| Crystal | Symmetry | Case | Theory | Result | experimental value |
|---|---|---|---|---|---|
| LiC | Immm | - | PBEsol | lattice constant a 3.573 angstrom; unit-cell parameter b 4.808 angstrom; c lattice constant 5.306 angstrom | a = 3.656, b = 4.834, c = 5.442 Å (single crystal, powder X-ray diffraction, on the paper's own axes) |
| WSe2 | - | Br substituting for Se in a sheet, 1 in 24 | PBEsol | lattice constant a 3.267 angstrom; separation of the outermost nuclei along the surface normal 3.455 angstrom; ⟨dNN⟩ (dopant site, 3-fold coordination) 2.615 angstrom; per-atom area change ΔA/A0 -0.341 % | - |
| hafnon (HfSiO4) | - | - | PBEsol | lattice constant a 6.581 angstrom; c lattice constant 5.965 angstrom; crystallographic density Dx 6.956 g/cm³; avg. NN distance rNN 1.711 angstrom; average distance from Hf to its 8 nearest neighbors 2.184 angstrom | a = 6.569, c = 5.967 Å (zircon), density = 6.97 g/cm³ (zircon type (hafnon), synthetic) |
| CsCNS | Pnma | - | r²SCAN | lattice constant a 8.038 angstrom; unit-cell parameter b 6.301 angstrom; c lattice constant 8.413 angstrom; crystallographic density Dx 2.977 g/cm³; avg. NN distance rNN 1.793 angstrom; minimum interatomic distance 1.185 angstrom | a = 7.978, b = 6.332, c = 8.332 Å (diffraction, on the paper's own axes), density = 2.98 g/cm³ (orthorhombic) |
| CoNi2Si6 | Immm | - | PBE | lattice constant a 3.816 angstrom; unit-cell parameter b 5.399 angstrom; c lattice constant 11.43 angstrom; crystallographic density Dx 4.864 g/cm³; avg. NN distance rNN 2.323 angstrom; minimum interatomic distance 2.315 angstrom | - |
| Cr2Nb2CN | P4mm | - | PBEsol | lattice constant a 3.037 angstrom; c lattice constant 7.214 angstrom; crystallographic density Dx 7.883 g/cm³; avg. NN distance rNN 2.041 angstrom; minimum interatomic distance 1.972 angstrom | - |
| CaMnSi | P4/nmm | - | PBEsol | lattice constant a 3.898 angstrom; c lattice constant 7.544 angstrom | a = 4.181, c = 7.143 Å (diffraction) |
| CaMgS2 | R-3m | - | PBEsol | lattice constant a 3.828 angstrom; c lattice constant 18.71 angstrom; crystallographic density Dx 2.695 g/cm³; avg. NN distance rNN 2.670 angstrom; minimum interatomic distance 2.633 angstrom | - |
| PdTi3Si4 | Pm | substitutional bismuth impurity at the silicon site (Bi_Si) (site 4 of 4), with 12.5% bismuth | r²SCAN | lattice constant a 5.071 angstrom; unit-cell parameter b 3.655 angstrom; c lattice constant 6.967 angstrom; ⟨dNN⟩ (dopant site, 9-fold coordination) 2.910 angstrom; relative variation of the volume per atom 8.403 % | - |
| NiCoSi2 | Pmn21 | - | LDA | lattice constant a 3.122 angstrom; unit-cell parameter b 5.133 angstrom; c lattice constant 5.682 angstrom; crystallographic density Dx 6.340 g/cm³; avg. NN distance rNN 2.239 angstrom; minimum interatomic distance 2.226 angstrom | - |
| TiHfS2Se2 | - | substitutional chlorine impurity at the sulfur site (Cl_S) in a sheet, substituted fraction x = 1/12 | r²SCAN | lattice constant a 3.606 angstrom; unit-cell parameter b 6.257 angstrom; separation of the outermost nuclei along the surface normal 3.123 angstrom; ⟨dNN⟩ (dopant site, 3-fold coordination) 2.672 angstrom; per-atom area change ΔA/A0 0.061 % | - |
| anti-NiAs-type NbN | - | substitutional vanadium impurity at the niobium site, substituted fraction x = 1/18 | PBE | lattice constant a 2.975 angstrom; c lattice constant 5.543 angstrom; ⟨dNN⟩ (dopant site, 6-fold coordination) 2.169 angstrom; relative variation of the volume per atom -0.985 % | - |
| TaCu2LaBa2O8 | P4/mmm | - | r²SCAN | lattice constant a 3.973 angstrom; c lattice constant 12.06 angstrom | a = 3.967, c = 12.052 Å (diffraction) |
| TlI | I4/mmm | substitutional zinc impurity at the thallium site (Zn_Tl), doped at 1 in 16, biaxially strained by +1% in the (001) plane | PBE | lattice constant a 5.089 angstrom; c lattice constant 7.039 angstrom; ⟨dNN⟩ (dopant site, 6-fold coordination) 3.480 angstrom; relative variation of the volume per atom -1.028 % | - |
| InGa3Se2S2 | P3m1 | Si substituting for Ga (next to 1 In and 3 Se), 1 in 12 | PBE+D3(BJ) | lattice constant a 3.764 angstrom; c lattice constant 15.73 angstrom; ⟨dNN⟩ (dopant site, 4-fold coordination) 2.437 angstrom; relative variation of the volume per atom -0.262 % | - |
| ordered SnS0.5Se0.5 | R-3m | substitutional bromine impurity at the selenium site (Br_Se), substituted fraction x = 1/7 | PBE | lattice constant a 4.249 angstrom; c lattice constant 20.85 angstrom; ⟨dNN⟩ (dopant site, 6-fold coordination) 3.200 angstrom; relative variation of the volume per atom 3.456 % | - |